HSE06 predicts that α-uranium trioxide in No. 164 has a computed electronic band gap of 3.09 eV. As measured, UO3 (P-3m1) has a band gap of 2.26 eV (film, UV-vis spectroscopy).
r²SCAN gives rhombohedral Pt8RhB in No. 160 a maximum local magnetic moment of 0.25 μ_B, a saturation magnetic polarisation J_s of 0.12 T, a magnitude of the spin polarisation of the Fermi-level density of states of 15 % and an energy advantage of parallel spin alignment over the best alternative arrangement of 1 meV per magnetic atom.
PBE gives tetragonal TiUSb in No. 129 a net magnetization of 0.00 μB/atom.
r²SCAN predicts that NiPt5Ga2 in I4/mmm has a maximum local magnetic moment of 0.88 μ_B, a saturation magnetic polarisation J_s of 0.13 T, a magnitude of the spin polarisation of the Fermi-level density of states of 29 % and an energy advantage of parallel spin alignment over the best alternative arrangement of 40 meV per magnetic atom.
r2SCAN+U gives hexagonal Fe2RbO4 in No. 182 a volume of 17.3 Å3/atom.
HSE06 gives rhombohedral CuNa4F5 in No. 166 a computed E_g^dir of 5.05 eV.
r²SCAN predicts that cubic Au4NaCs3 in No. 217 has a theoretical density of 6.81 g cm⁻³, an energy relative to competing phases of 113 meV/atom and a cohesive energy (E_coh) of 2.35 eV atom⁻¹.
r²SCAN predicts that tetragonal CuNa2F5 in No. 83 has a volume of 14.5 Å3/atom.
r2SCAN+U gives Cs2Mo6O19 in Fm-3m a volume of 17.1 Å3/atom.
r²SCAN gives Ni4SnP3 in Pmn21 a theoretical density of 6.91 g cm⁻³, a cohesive energy (E_coh) of 4.40 eV atom⁻¹ and a density of states at the Fermi level of 0.273 per eV per atom.
r2SCAN0 predicts that trigonal magnesium hexafluorosilicate in No. 149 has a volume of 10.0 Å3/atom.
r2SCAN+rVV10 gives trigonal tin thiohypodiphosphate in No. 163 a theoretical density of 3.28 g cm⁻³, an energy relative to competing phases of 83 meV/atom and a cohesive energy (E_coh) of 3.59 eV atom⁻¹. In the lab, Sn2P2S6 (monoclinic, first modification) shows a density of 3.55 g/cm³ (X-ray density).
r2SCAN+rVV10 gives monoclinic Sb2TeSe2 in No. 11 a volume of 30.4 Å3/atom. As measured, Sb2TeSe2 (R3m) has a volume of 28.79 Å³/atom (diffraction).
PBE gives hexagonal zinc sulfide a theoretical density of 4.01 g cm⁻³, an energy relative to competing phases of -540 meV/atom and a cohesive energy (E_coh) of 2.90 eV atom⁻¹. Experimentally, it has a density of 4.09 g/cm³ (wurtzite 2H, X-ray density). Experimentally, ZnS (zincblende, F-43m) has a cohesive energy of 3.11 eV per atom.
r²SCAN gives Ti3Fe4Ge4 in Immm a volume of 14.4 Å3/atom.
r²SCAN predicts that LiBeB in P21/m has a net magnetization of 0.00 μB/atom.